Simulation summary

At the PBE+D3(BJ) level, HfZrVTe6 (Cm) shows an atomic volume of 27.1 A^3/atom. At the DFT (PBE) level, Mg1 O2 Zn1 (P4/mmm, #123) shows an atomic volume of 10.0 A^3/atom. At the PET-OMat-S+D3(BJ) (machine-learned potential) level, S1 Se1 Sn1 (Cm, #8) shows an atomic volume of 24.3 A^3/atom. At the DFT (PBEsol) level, Co1 Ni1 Si2 (Pmn21, #31) shows an atomic volume of 11.6 A^3/atom. At the AM05 level, O1 S1 Zn2 (P-4m2, #115) shows an atomic volume of 15.3 A^3/atom. At the PBE+D3(BJ) level, In3GaSe3S (Pm) shows an atomic volume of 27.3 A^3/atom. According to PBE+D3(BJ), Ca1 Cd1 I4 (P2/m, #10) has an atomic volume of 37.3 A^3/atom. At the GFN1-xTB (tight binding) level, luzonite-type InGa3P4 (P-43m, #215) shows an atomic volume of 23.1 A^3/atom. At the r2SCAN+D3(BJ) level, Sb4 Se1 Te5 (C2/m, #12) shows an atomic volume of 31.8 A^3/atom. According to rigid-ion Morse (force field), Ge2 O8 Si1 Sn1 (P-1, #2) has an atomic volume of 9.7 A^3/atom. At the DFT (PBEsol) level, AuCu3-type LuGa3 shows an atomic volume of 17.8 A^3/atom. Measurements on it find a volume of 18.11 Å³/atom (diffraction). At the PET-OMat-S (machine-learned potential) level, silicon(IV) selenide (SiSe2) (I-42d, #122) shows an atomic volume of 27.8 A^3/atom. Measurements on SiSe2 (Ibam) find a volume of 28.25 Å³/atom (diffraction). At the DFT-LDA level, yttrium monochloride (YCl) (R-3m, #166) shows an atomic volume of 25.5 A^3/atom. At the PET-OMat-S (machine-learned potential) level, Cd1 S3 Zn2 (Cmc21, #36) shows an atomic volume of 22.0 A^3/atom. According to MACE-MPA-0 (machine-learned potential), CePd2Ga2 (P4/nmm) has an atomic volume of 19.5 A^3/atom. At the DFT (PBE) level, Ga2Al3P3As2 (Imm2) shows an atomic volume of 21.9 A^3/atom.